Simulation summary

formula; space group; system; method; remark; result; experiment
Pt3Ge2; Pnma; -; r2SCAN; -; blueshift of the highest-frequency Raman-active mode under 1% linear compression 12.5 cm^-1; -
LuHfN2; R-3m; spin-orbit: if heavy; the Boltzmann equation for a metal (on r²SCAN's electron-phonon coupling, with PBEsol's spin-orbit correction); -; "phonon contribution to the electrical resistivity at 300 K 11.95 μΩ cm; phonon-limited resistivity at 300 K along the most conductive direction (r2SCAN, with any spin-orbit correction) 11.36 μΩ cm; resistivity anisotropy ρ_max/ρ_min (r2SCAN, with any spin-orbit correction) 1.08; conduction-electron mean free path at 300 K calculated with r2SCAN plus any correction for spin-orbit interaction 9.6 nm; Drude momentum relaxation time of electrons at 300 K in r2SCAN, with any spin-orbit coupling correction included 9.1 fs; electrical resistivity of a square nanowire 8 nm wide at 300 K (r2SCAN, with any SOC correction) 26.4 μΩ cm"; -
CuAl2-type Mo2B(2 1 1) surface; -; -; r2SCAN; -; vacuum work function 4.7 eV; -
tangeite CaCuVO4(OH); -; -; r2SCAN; -; mean atomic volume 11 Å³/atom; -
SrO2; Pa-3; -; r²SCAN+rVV10; -; total magnetic moment per atom 0.0 μB per atom; -
MgCu2-type HfMo2; -; -; r2SCAN; -; "spin polarization of the current (negative for minority spin) 0.00 %; minimum plasma frequency over all directions 5.12 eV; largest principal plasma frequency 5.12 eV; ρλ figure of merit 12.1 10⁻¹⁶ Ω m²; ρ × λ (best axis) 12.1 10⁻¹⁶ Ω m²; product of bulk resistivity and mean free path along the least favourable axis 12.1 10⁻¹⁶ Ω m²"; -
CaV2O5; Pmmn; temperature: 300; r²SCAN+U; without scattering by spins; "largest eigenvalue of κ_lat (r2SCAN+U, phonon BTE, T = 300 K) 8.22 W/(m·K); average κ_L at 300 K without isotope scattering (r2SCAN+U, phonon BTE) 6.38 W/(m·K); a-axis lattice thermal conductivity κ_lat at 300 K (r2SCAN+U, phonon BTE) 6.55 W/(m·K); κ_lat,b (300 K, BTE, r²SCAN+U) 8.22 W/(m·K); r²SCAN+U Boltzmann transport lattice thermal conductivity κ_lat along [001] at 300 K 4.26 W/(m·K)"; -
Ti3SnO7; P21/m; -; r²SCANh; without LO-TO splitting; highest Γ-point phonon frequency 856 cm^-1; -
ZnGeTeO6; P312; -; HSE06; -; calculated smallest valence-to-conduction band separation at the same k-point 4.07 eV; -
KAsP2O7; C2/c; -; HSE06; -; "calculated smallest valence-to-conduction band separation at the same k-point 6.30 eV; calculated SOC-corrected band gap 6.23 eV"; -
Nb3WTe7Se; R3m; -; optB86b-vdW; -; mean atomic volume 26 Å³/atom; -
RbGeI3; Pna21; -; r²SCAN+rVV10; -; mean atomic volume 41 Å³/atom; RbGeI3 (Pm-3m): volume = 43.07 Å³/atom (diffraction)
cubic KTaO3; -; -; r2SCAN; -; "crystallographic density D_x 7.00 g/cm^3; energy relative to competing phases -86 meV atom⁻¹; cohesive energy 6.39 eV per atom"; density = 7.022 g/cm³ (cubic perovskite, calculated from crystal structure)
PbSn2GeTe4(0 1 0) surface; Cm; -; r²SCAN+rVV10; -; surface energy γ 0.4 J/m2; -
Li5MgHf18N24; P-3m1; -; PBEsol; -; "crystallographic density D_x 11.42 g/cm^3; energy relative to competing phases 16 meV atom⁻¹; DOS at the Fermi level 0.13 per eV per atom"; -
CrB-type YSi; Cmcm; -; r2SCAN; -; "root mean square Fermi velocity 5.10 10⁵ m/s; plasma frequency for light polarized along a 2.09 eV; plasma energy along the b direction 2.84 eV; plasma frequency along the c axis 5.63 eV"; -